Simulation summary

LDA (VWN) run on tetragonal Ir3Si (P4/mmm) finished: calculated band gap = 0.0 eV
HSE06 run on cubic Y4N3 (Pm-3m) finished: calculated band gap = 0.0 eV
r²SCAN run on orthorhombic BaSr2CaSe4 (Cmmm), +1.5% biaxial strain in the (010) plane finished: calculated band gap = 2.5 eV
evGW@r2SCAN run on orthorhombic LaTaN2O (Pmc21) finished: calculated band gap = 2.3 eV; vs experimental value: LaTaN2O (alloy, C2/m): band gap 1.9 eV (optical measurement)
OFR2 run on Y3Al (Pm-3m) finished: calculated band gap = 0.0 eV
HSE06 run on CuBC4N4 (P-43m), -1.5% uniaxial strain along [001] finished: calculated band gap = 4.8 eV
LDA run on tetragonal Cd2GeSe4 (I-42m), +2.4% biaxial strain in the (001) plane finished: calculated band gap = 1.2 eV
HSE06 run on hexagonal WSi2 (P6222), +1.6% uniaxial strain along [11-20] finished: calculated band gap = 0.3 eV; vs experimental value: WSi2 (hexagonal, P6222): band gap 0.4 eV (film, from temperature dependence of resistivity, resistivity versus temperature)
evGW@r2SCAN run on monoclinic In3GaP3As (Cm), -2.4% biaxial strain in the (001) plane finished: calculated band gap = 1.3 eV
PBEsol+DMFT run on LiNbRhGa (F-43m) finished: calculated band gap = 0.5 eV
HSE06 run on cubic Co3NiSi8 (Pm-3m), +4.5% biaxial strain in the (110) plane, other dimensions held finished: calculated band gap = 0.0 eV
DD-RSH-CAM run on monoclinic NaYAs2O7 (C2) finished: calculated band gap = 8.3 eV
HSE06 run on HgGa4P4Se (R3m) finished: calculated band gap = 1.6 eV
HSE06+D3(BJ) run on monoclinic AsSI (C2/m), on the lattice of SbSI finished: calculated band gap = 1.8 eV
SCAN run on KTaSe2 (P-6m2) finished: calculated band gap = 0.7 eV
r2SCAN-L run on B2 CoFe (Pm-3m), +2.4% biaxial strain in the (110) plane, other dimensions held finished: calculated band gap = 0.0 eV; vs experimental value: unstrained CoFe (phase not stated): band gap 0 eV (metallic, no gap)